VW4C5 [P-6m2, #187] | MACE-MPA-0 (machine-learned potential) | Voigt–Reuss–Hill shear modulus 236.4 GPa | VRH-averaged elastic modulus E 605.6 GPa | C11 777.3 GPa | C12 290.4 GPa | C13 278.9 GPa | C33 899.6 GPa
Ti2WCoSi4 [Pm, #6] | MACE-MPA-0 (machine-learned potential) | Voigt–Reuss–Hill shear modulus 63.26 GPa | VRH-averaged elastic modulus E 168.4 GPa
AlB2-type BaGa2 | PET-OMat-S (machine-learned potential) | Voigt–Reuss–Hill shear modulus 20.54 GPa | VRH-averaged elastic modulus E 50.94 GPa | Hill-averaged Poisson ratio 0.240 | v_L (polycrystal) 3.397 km s⁻¹ | transverse wave speed c_T in a polycrystalline solid 1.988 km s⁻¹ | Debye temperature derived from elastic moduli 212.5 K
zinc blende AlSb | PBE | Voigt–Reuss–Hill shear modulus 28.76 GPa | VRH-averaged elastic modulus E 72.26 GPa | C11 76.50 GPa | C12 35.95 GPa | C44 36.35 GPa; vs lab value: shear modulus 31.1 GPa (zincblende, isotropic polycrystal average), Young's modulus 83 GPa (polycrystal, 298 K), C11 89.4 GPa (ZnS type, single crystal, adiabatic), C12 44.3 GPa (300 K), C44 40.76 GPa
Hg4S2SeTe [P1, #1], P1 order with 58% unlike pairs | Stillinger-Weber (force field) | Voigt–Reuss–Hill shear modulus 19.47 GPa | VRH-averaged elastic modulus E 52.35 GPa | highest Gamma-point phonon wavenumber of the calculated cell 335.7 cm-1 | total energy with respect to the Cm configuration with 46% unlike-atom pairs -6.314 meV per atom | Hill-averaged Poisson ratio 0.345 | v_L (polycrystal) 3.203 km s⁻¹
ordered Ga0.5Al0.5P [P3m1, #156] | SevenNet-l3i5+D3(BJ) (machine-learned potential) | Voigt–Reuss–Hill shear modulus 40.56 GPa | VRH-averaged elastic modulus E 105.4 GPa | C11 144.4 GPa | C12 62.65 GPa | C13 49.28 GPa | C33 176.5 GPa
ordered Cd3P0.5As1.5 [R-3m, #166] | PET-OMAD-S (machine-learned potential) | Voigt–Reuss–Hill shear modulus 16.08 GPa | VRH-averaged elastic modulus E 44.24 GPa | C11 79.65 GPa | C12 49.53 GPa | C13 45.61 GPa | C33 92.11 GPa
wurtzite InP | r²SCAN+rVV10 | Voigt–Reuss–Hill shear modulus 33.74 GPa | VRH-averaged elastic modulus E 87.30 GPa | C11 119.5 GPa | C12 52.09 GPa | C13 38.24 GPa; vs lab value: InP (F-43m): shear modulus 33 GPa; InP (zincblende, F-43m): Young's modulus 93.8 GPa (isotropic polycrystal average)
ScBiSe2Te [R3m, #160] | PET-OMat-S+D3(BJ) (machine-learned potential) | Voigt–Reuss–Hill shear modulus 28.46 GPa | VRH-averaged elastic modulus E 71.50 GPa | C11 86.84 GPa | C12 25.85 GPa | C13 32.75 GPa | C33 83.07 GPa
fluorite-type CrH2 | PET-OMat-S (machine-learned potential) (remark: not the ground state) | Voigt–Reuss–Hill shear modulus 26.89 GPa | VRH-averaged elastic modulus E 76.34 GPa | C11 200.2 GPa | C12 137.7 GPa | C13 135.0 GPa | C33 211.1 GPa
hexagonal close-packed Mg, started as hcp | EAM (force field) | Voigt–Reuss–Hill shear modulus 18.40 GPa | VRH-averaged elastic modulus E 47.29 GPa | C11 67.34 GPa | C12 26.53 GPa | C13 16.20 GPa | C33 77.25 GPa; vs lab value: shear modulus 17 GPa (approximate engineering value), Young's modulus 45 GPa (soft), C11 59.7 GPa (hexagonal, single crystal, 293 K, ultrasonic), C12 25.7 GPa (single crystal), C13 21.4 GPa (single crystal), C33 61.7 GPa (hexagonal, single crystal, 293 K, ultrasonic)
WMoS2Te2 [P-6m2, #187] | MACE-MPA-0+D3(BJ) (machine-learned potential) | Voigt–Reuss–Hill shear modulus 30.70 GPa | VRH-averaged elastic modulus E 74.59 GPa | C11 145.6 GPa | C12 26.82 GPa | C13 7.76 GPa | C33 59.30 GPa
BiNb2AsS4 [P-3m1, #164] | PET-OMat-S (machine-learned potential) | Voigt–Reuss–Hill shear modulus 29.78 GPa | VRH-averaged elastic modulus E 80.58 GPa | C11 144.8 GPa | C12 69.31 GPa | C13 43.57 GPa | C33 225.1 GPa
PtAg4 [Immm, #71] | SevenNet-l3i5 (machine-learned potential) | Voigt–Reuss–Hill shear modulus 31.69 GPa | VRH-averaged elastic modulus E 87.20 GPa
WSe3 [Pm-3m, #221] | PET-MAD-S 1.6 (machine-learned potential) | Voigt–Reuss–Hill shear modulus 22.73 GPa | VRH-averaged elastic modulus E 62.25 GPa | C11 176.4 GPa | C12 31.25 GPa | C44 7.61 GPa
Fe2Pt3Pd3 [P4mm, #99] | SevenNet-l3i5 (machine-learned potential) | Voigt–Reuss–Hill shear modulus 69.27 GPa | VRH-averaged elastic modulus E 188.1 GPa | C11 303.2 GPa | C12 182.7 GPa | C13 182.6 GPa | C33 280.2 GPa